Ge1 N3 P1 (space group No. 4)
functional: r2SCAN+rVV10
computed energy band gap: 4.5 eV

O8 Rb2 V3 (space group No. 100), (100) surface
functional: r2SCAN
energy change upon CO adsorption on a metal or metalloid ion: -0.19 eV

half-Heusler TiPtSn
functional: r2SCAN+rVV10
theoretical density: 10.23 g/cm3
energy relative to competing phases: -244 meV atom⁻¹
cohesive energy E$_{c}$: 5.77 eV per atom

As1 N3 Th3 (space group No. 148), neutral N vacancy
functional: r2SCAN
remark: unsure
change in total supercell magnetisation on introducing a vacancy: 0.00 Bohr magnetons

Ca1 Sn3 Te4 (space group No. 166)
functional: HSE06
computed energy band gap: 0.7 eV

CsNaSe (space group P4/nmm)
functional: r2SCAN
computed energy band gap: 2.7 eV

Ga15 Ge4 Rh1 Sb8 Te4 (space group No. 8), (311) surface
functional: r2SCAN+rVV10
surface energy γ: 0.7 J/m^2

Ca4 Cu3 Si1 (space group No. 25)
functional: r2SCAN
mean formation energy of a set of vacancies: 1.14 eV

Ho5 Tl4 (space group No. 193), (10$\bar{1}$1) surface
functional: r2SCAN
surface energy γ: 1.0 J/m^2

Nb1 O6 Sb1 Ti1 (space group No. 2)
functional: HSE06
computed energy band gap: 3.5 eV

indium(II) sulfide (space group No. 194)
functional: HSE06
computed direct band gap: 1.63 eV
measured: InS (β, orthorhombic): smallest direct gap 2.58 eV

WMo (space group Fd-3m), interstitial B
functional: MS2
relaxation volume of one B interstitial: 9.8 Å^3
change in the cell's net magnetic moment due to a single boron interstitial: 0.00 Bohr magnetons

gamma-CuTi-type ZrAg
functional: r2SCAN
elongation of the equilibrium crystal shape: 1
equilibrium morphology flatness: 1.21
largest {hkl} Wulff area fraction: 26 %
area-averaged γ of the equilibrium crystal shape (ECS): 1.60 J/m^2
E$_{f}$ of a 5 nm nanoparticle: 0.128 eV per atom
sphericity Ψ of the equilibrium particle shape: 0.96

Ba2 O5 Sc2 (space group No. 55)
functional: HSE06
net magnetic moment μ: 0.0 μ_B/atom

BaSrZnP2 (space group Cmc21), (100) surface
functional: r2SCAN+rVV10
ionisation energy I at the semilocal level: 3.44 eV
EA (semi-local DFT): 2.53 eV

Rb2 Se3 Zr1 (space group No. 15)
functional: r2SCAN+rVV10
theoretical density: 4.07 g/cm3
energy relative to competing phases: -60 meV atom⁻¹
cohesive energy E$_{c}$: 4.21 eV per atom

BaTeO3 (space group P21/m)
functional: HSE06
net magnetic moment μ: 0.0 μ_B/atom

O32 Re1 Se7 Te8 (space group No. 1)
functional: r2SCAN
heat of formation: -0.9 eV per atom

HgSnAs2 (space group I-42d), (100) surface
functional: r2SCAN
remark: on (100), C next to Hg, H to Sn
r²SCAN barrier height ΔE‡ for dissociating adsorbed CH$_{4}$: 2.19 eV
kinetic barrier to dissociative adsorption of CH$_{4}$ gas with the r2SCAN meta-GGA: 2.078 eV
r2SCAN transition-state energy for CH$_{4}$ dissociation: 2.08 eV

Al3 Ti2 Zr3 (space group No. 193), (21$\bar{3}$1) surface
functional: r2SCAN
WF: 4.0 eV

Fe1 Ge1 Si30 (space group No. 1), (01$\bar{1}$) surface, non-spin-polarized
functional: r2SCAN
remark: may be polar
surface energy γ: 1.5 J/m^2

Ba3 Bi3 Sc1 (space group No. 64)
functional: r2SCAN+rVV10
volume: 42 Å3/atom

Li2BrCl (space group P3m1)
functional: r2SCAN
volume: 23 Å3/atom

Pm4HgSe3 (space group I4/mmm)
functional: r2SCAN
shear modulus of elasticity: 39 GPa
Young's modulus E: 100 GPa

Au2GaBO4 (space group I-4)
functional: HSE06
computed energy band gap: 0.4 eV

silver orthomolybdate (space group No. 227)
functional: HSE06
computed energy band gap: 3.6 eV
measured: optical gap 3.38 eV (the highest of five samples, the lowest being 3.30 eV, at an unstated temperature, by diffuse reflectance, on a powder)

chalcopyrite copper gallium ditelluride (space group No. 122)
functional: r2SCAN
elongation of the equilibrium crystal shape: 1.13
equilibrium morphology flatness: 1
largest {hkl} Wulff area fraction: 53 %
area-averaged γ of the equilibrium crystal shape (ECS): 0.39 J/m^2
E$_{f}$ of a 5 nm nanoparticle: -0.257 eV per atom
sphericity Ψ of the equilibrium particle shape: 0.92

CsCl-type thallium monoiodide (space group No. 221), (310) surface
functional: r2SCAN+rVV10
surface energy γ: 0.3 J/m^2

Ba3 P4 Sn2 (space group No. 14)
functional: r2SCAN+rVV10
bulk modulus: 43 GPa

Mg6 O8 Ti1 (space group No. 225), neutral O vacancy, O-rich
functional: r2SCAN
defect formation energy: 7.0 eV

Pd3Sn2 (space group Ibam), (010) surface
functional: the study of adsorption in HSE06 (starting from r2SCAN's structures)
H adsorption energy (HSE06): 0.15 eV
adsorption energy E$_{ads}$ of CO calculated with the HSE06 hybrid functional: -0.281 eV
difference in adsorption energy (H minus CO) at the HSE06 level: 0.43 eV

K4 O12 Zr5 (space group No. 164)
functional: r2SCAN
electron polaron level depth (E$_{CBM}$ − ε$_{pol}$): 1.18 eV
energy gain on self-trapping of an excess electron: 0.40 eV
Zr-centered electron polaron level depth: 1.18 eV